Experiment gives unstrained ZnTe (F-43m) a highest zone-centre phonon of 176.8 cm⁻¹ (inelastic neutron scattering at room temperature). We ran DFT-r2SCAN on wurtzite ZnTe ((10$\bar{1}$0) biaxial strain, ε = +1.5%) (remark: without LO-TO splitting) and found that its highest zone-center phonon is 174 cm-1.
We ran PBEsol on HSE06 bands + spin-orbit coupling on ordered Ga$_{0.5}$Al$_{0.5}$P in R3m, no. 160 ((0001) biaxial strain, ε = +0.75%) (remark: doubtful) and found that its hole mobility at 300 K (mean over directions) is 191.3 cm²/(V s) and its hole mobility at 300 K (normal to the strained plane) is 392.4 cm²/(V s).
When HfNb$_2$O$_4$ in I4$_1$/amd, no. 141 (fixed HfV$_2$O$_4$ cell) is calculated with DFT-HSE06, the density of states within about 0.4 eV of the Fermi level is 0.225 states/eV per atom.
We ran WC on hcp Fe in P63/mmc (remark: without LO-TO splitting) and found that its highest zone-center phonon is 336 cm-1.